formula  space group  functional  remark  E_form [eV atom⁻¹]  measured
Fe5 Ni6 Sn1  C2/m  HSE06 hybrid DFT  doubtful: it includes the strain energy of another functional's geometry  -0.2  -
Ga1 Sc3  Immm  HSE06 hybrid DFT  doubtful: it includes the strain energy of another functional's geometry  -0.4  -
Ca1 O5 Si2  Cmcm  r2SCAN meta-GGA  doubtful: it includes the strain energy of another functional's geometry  -3.0  Ca1 O5 Si2 (P-1): formation enthalpy = -2483 kJ/mol (by high-temperature oxide melt calorimetry)
As1 Cs1 O4 Rb2  I-42m  vdW-DF-cx  -  -1.8  -
Ag3 Au4 In3 Sn2  R3m  optPBE-vdW  doubtful: it includes the strain energy of another functional's geometry  0.0  -
C4 N1 Ti4 W1  R-3m  DFT-LDA  doubtful: it includes the strain energy of another functional's geometry  -1.1  -
vanadium diboride  R-3m  DFT (PBEsol)  -  -0.7  VB2 (P6/mmm): formation enthalpy = -48.7 kcal/mol (298 K)
Be2 Hg2 Mg1 Se5  I-4m2  HSE06 hybrid DFT  -  -0.7  -
S2 Ta1 Te2 Zr1  P3m1  MACE-MPA-0 (machine-learned potential)  doubtful: it includes the strain energy of another functional's geometry  -0.9  -
Pt3TiTeSe7  Cm  mBEEF  doubtful: it includes the strain energy of another functional's geometry  -0.5  -
Ni8 Pd1 Pt2  C2/m  r2SCAN meta-GGA  -  0.0  -
InGa3AsSb3  Amm2  r2SCAN+D3(BJ)  -  -0.2  -
As2 Ge2 Hf1 Zr1  P4mm  RPA@r2SCAN  -  -0.7  -
Cs3 O4 Rh1  I4/mmm  DFT (PBEsol)  -  -1.1  -
Ge6 Te8 Ti1  R-3  r2SCAN+rVV10  -  -0.1  -
Au4 Eu1 Sn4 Sr1  P4mm  DFT (PBEsol)  -  -0.6  -
Al1 C2 Ge1 Mo4  P-6m2  mBEEF  -  -0.1  -
Pb1 Se2 Sn2 Te1  P3m1  DFT (PBEsol)  -  -0.4  -
Cu2 Sc2 Sn1  P4/mbm  LAK  -  -0.4  -
Pb1 Sn2 Te4 Zn1  Pmm2  TPSS  doubtful: it includes the strain energy of another functional's geometry  -0.3  -
lithium tetrachlorogallate  I-4  WC  -  -1.5  -
Co1 Ga1 Ni1 Ta1  F-43m  RPA@r2SCAN  -  -0.3  -
Ag3 Al1 Cu3  R3m  vdW-DF2  doubtful: it includes the strain energy of another functional's geometry  0.1  -
Ru9 Sc1 Y2  R-3m  DFT (PBEsol)  -  0.0  -